DFT results

monoclinic Ga2Al2PAs3 in No. 8, +1% axial strain in the [100] direction by PBEsol => lattice constant a 13.30 Å, lattice constant b 3.969 Å, c 6.858 Å, density ρ 4.189 g/cm^3, average nearest-neighbor distance 2.414 Å, minimum distance from P to its nearest neighbors 2.380 Å
tetragonal KNa2CrO3 in No. 136 by PBE+U => lattice constant a 9.822 Å, c 4.770 Å
GeSiC2 in R3m by PBE+D3(BJ) => lattice constant a 3.160 Å, c 21.14 Å, density ρ 3.400 g/cm^3, average nearest-neighbor distance 1.825 Å, minimum distance from Si to its nearest neighbors 1.825 Å, largest Si–ligand distance in the first coordination shell 1.825 Å
tetragonal perovskite SrHfO3 by PBE => lattice constant a 5.796 Å, c 8.362 Å, density ρ 7.428 g/cm^3, average nearest-neighbor distance 2.202 Å, shortest Hf–X distance (X any atom) 2.090 Å; vs experimental value: SrHfO3 (orthorhombic perovskite, Pnma): density 7.6 g/cm³
tetragonal CsMn2P2 in No. 139, ferromagnetically ordered by PBEsol => lattice constant a 3.753 Å, c 14.47 Å, density ρ 4.964 g/cm^3, average nearest-neighbor distance 2.510 Å; vs experimental value: CsMn2P2 (I4/mmm): a = 4.074, c = 14.12 Å (10 K, X-ray powder diffraction)
monoclinic ScAlN2 in No. 12, under biaxial strain of +2% in the (001) plane by PBEsol => lattice constant a 10.23 Å, lattice constant b 3.085 Å, c 5.215 Å, density ρ 4.099 g/cm^3, average nearest-neighbor distance 2.091 Å, minimum distance from Sc to its nearest neighbors 2.114 Å
monoclinic Na8Ti3SnO12 in No. 5, under an applied pressure of 8 GPa by PBEsol => lattice constant a 5.264 Å, lattice constant b 9.123 Å, c 10.61 Å, density ρ 4.220 g/cm^3, average nearest-neighbor distance 2.054 Å, minimum distance from Na to its nearest neighbors 2.174 Å
SrCaTi2O6 in Cmcm by PBEsol => lattice constant a 7.690 Å, lattice constant b 7.721 Å, c 7.718 Å, density ρ 4.630 g/cm^3, average nearest-neighbor distance 2.058 Å, minimum distance from Ti to its nearest neighbors 1.942 Å
orthorhombic PtPd2Ni3Si3 in No. 38, under biaxial strain of +0.8% in the (010) plane by PBE => lattice constant a 3.536 Å, lattice constant b 10.53 Å, c 6.238 Å, density ρ 9.557 g/cm^3, average nearest-neighbor distance 2.371 Å, minimum distance from Si to its nearest neighbors 2.323 Å
hexagonal La2O3 by PBE => lattice constant a 3.940 Å, c 6.188 Å, density ρ 6.502 g/cm^3, average nearest-neighbor distance 2.444 Å, minimum distance from O to its nearest neighbors 2.370 Å, largest O–ligand distance in the first coordination shell 2.742 Å; vs experimental value: a = 3.93, c = 6.139 Å (powder X-ray diffraction), density 6.57 g/cm³ (hexagonal La2O3 type, X-ray density from lattice constants, X-ray diffraction)
Eu3B2Se6 in C2/c by PBE+U => lattice constant a 10.61 Å, lattice constant b 6.976 Å, c 16.25 Å, conventional-cell β 103.0 deg
A15 Nb3Pb in No. 223 by r2SCAN => lattice constant a 5.351 Å, density ρ 10.53 g/cm^3, average nearest-neighbor distance 2.754 Å; vs experimental value: a = 5.333 Å (diffraction)
tetragonal TiSi5N8 in No. 82 by LDA => lattice constant a 6.521 Å, c 6.496 Å, density ρ 3.610 g/cm^3, average nearest-neighbor distance 1.741 Å, minimum distance from Si to its nearest neighbors 1.716 Å, largest Si–ligand distance in the first coordination shell 1.765 Å
rhombohedral RhCo in No. 166, +1% axial strain in the [1-100] direction by PBEsol => lattice constant a 2.621 Å, c 12.46 Å, density ρ 10.95 g/cm^3, average nearest-neighbor distance 2.566 Å, minimum distance from Co to its nearest neighbors 2.566 Å, largest Co–ligand distance in the first coordination shell 2.621 Å
Co2SiGe in P4/mmm, +2% uniaxial strain along [110] by PBEsol => lattice constant a 4.020 Å, c 2.791 Å, density ρ 8.054 g/cm^3, average nearest-neighbor distance 2.447 Å, minimum distance from Co to its nearest neighbors 2.447 Å, largest Co–ligand distance in the first coordination shell 2.447 Å
GeBiSbTe4 in R3m, -0.5% biaxial strain in the (0001) plane by rev-vdW-DF2 => lattice constant a 4.299 Å, c 41.58 Å, density ρ 6.841 g/cm^3, average nearest-neighbor distance 3.018 Å, minimum distance from Bi to its nearest neighbors 3.087 Å, largest Bi–ligand distance in the first coordination shell 3.219 Å